1. M-YNbO$_4$: SCAN0 theoretical widest DOS gap near the Fermi level E$_F$ 6.325 eV, theoretical energy separation between the highest filled and lowest empty states 6.325 eV; vs expt.: optical gap 4.4 eV (at an unstated temperature, from Tauc plots of transmittance, on a single crystal)
2. Al$_8$P$_2$As$_3$Sb$_3$ (space group Cm, no. 8), tellurium on the antimony site (site 1 of 3), on 1 of 12 sublattice sites: HSE06 theoretical widest DOS gap near the Fermi level E$_F$ 1.473 eV, theoretical energy separation between the highest filled and lowest empty states 0.000 eV
3. cesium mercury indium telluride CsHg$_2$InTe$_4$ (space group I222, no. 23): r²SCAN theoretical widest DOS gap near the Fermi level E$_F$ 1.736 eV, theoretical energy separation between the highest filled and lowest empty states 1.736 eV
4. MgSnC$_2$O$_6$ (space group R-3, no. 148): AM05 theoretical widest DOS gap near the Fermi level E$_F$ 3.671 eV, theoretical energy separation between the highest filled and lowest empty states 3.671 eV